{"compound": "ScAlN₂", "space_group": "#156", "system": "-3.6% uniaxial deformation along [112̄0], cell otherwise fixed", "method": "GW (G0W0@PBEsol)", "theoretical band gap [eV]": 4.4}
{"compound": "Cd₄HgS₅", "space_group": "#44", "system": "+3% biaxial (001) strain at constant perpendicular cell length", "method": "PBEsol", "theoretical band gap [eV]": 0.5}
{"compound": "rock salt TiC", "space_group": "#225", "system": "under 6 GPa", "method": "r2SCAN", "theoretical band gap [eV]": 0.0}
{"compound": "K3ZnH5", "space_group": "I4/mcm", "system": "+0.75% biaxial strain in the (001) plane", "method": "HSE06@PBE", "theoretical band gap [eV]": 4.8}
{"compound": "AuCuAl4", "space_group": "Cccm", "system": "-1.2% uniaxial strain along [100]", "method": "PBEsol", "theoretical band gap [eV]": 0.0}
{"compound": "Cs3AuSe", "space_group": "P63/mmc", "system": "on the lattice of Cs3AuS", "method": "PBEsol+D3", "theoretical band gap [eV]": 1.5}
{"compound": "A-type Lu₂O₃", "method": "LAK", "theoretical band gap [eV]": 4.5, "lab value": "Lu2O3 (Ia-3): band gap = 5.5 eV (optical edge)"}
{"compound": "ThRh₂", "space_group": "#194", "system": "under 3 GPa", "method": "PBEsol", "theoretical band gap [eV]": 0.0}
{"compound": "LiCa₂GaO₄", "space_group": "#123", "method": "PBE", "theoretical band gap [eV]": 0.0}
{"compound": "antiperovskite Gd₃AlC", "system": "(001)-plane biaxial strain: +0.5%", "method": "r2SCAN", "theoretical band gap [eV]": 0.0}
{"compound": "InGa₂AlO₆", "space_group": "#146", "method": "HSE06@PBE", "theoretical band gap [eV]": 3.9}
{"compound": "MgCdTe₂", "space_group": "#156", "method": "r2SCAN0", "theoretical band gap [eV]": 3.1}
{"compound": "HfTi3O8", "space_group": "C222", "system": "-3% biaxial strain in the (100) plane", "method": "PBE", "theoretical band gap [eV]": 2.1}
{"compound": "GaAlN2", "space_group": "P3m1", "system": "+2% biaxial strain in the (0001) plane", "method": "HSE06@PBE", "theoretical band gap [eV]": 3.7}
{"compound": "In2GaSe2S2", "space_group": "P3m1", "system": "at 2 GPa", "method": "PBE+D3(BJ)", "theoretical band gap [eV]": 0.0}
{"compound": "antifluorite K₂Se", "method": "GW (G0W0@PBEsol)", "theoretical band gap [eV]": 3.6}
{"compound": "SiC", "space_group": "#166", "method": "WC", "theoretical band gap [eV]": 0.3, "lab value": "SiC (phase not stated): band gap = 3.23 eV (one of several polytypes)"}
{"compound": "Sc₃BSn", "space_group": "#221", "system": "+2% uniaxial deformation along [111], cell otherwise fixed", "method": "PBE", "theoretical band gap [eV]": 0.0}
{"compound": "Si₃GeN₄SeO", "space_group": "#1", "system": "(100)-plane biaxial strain: +1.5%", "method": "PBE+D3(BJ)", "theoretical band gap [eV]": 3.5}
{"compound": "Sb2STe2", "system": "sheet, +0.75% biaxial strain in its plane", "method": "PBEsol", "theoretical band gap [eV]": 0.8}
{"compound": "Ba₃HfPb₂O₉", "space_group": "#38", "method": "PBEsol", "remark": "doubtful", "theoretical band gap [eV]": 0.2}
{"compound": "Ta₂O₅", "space_group": "#59", "system": "(100)-plane biaxial strain: -2%", "method": "PBE", "theoretical band gap [eV]": 2.0, "lab value": "Ta2O5 (phase not stated): band gap = 4.0 eV (n-type)"}
{"compound": "Ta₃Nb₃V₂N₈", "space_group": "#156", "system": "(0001)-plane biaxial strain: -2.4%", "method": "PBEsol", "theoretical band gap [eV]": 0.0}
{"compound": "Hf2TiSiO8", "space_group": "Cmm2", "method": "r2SCAN", "theoretical band gap [eV]": 2.5}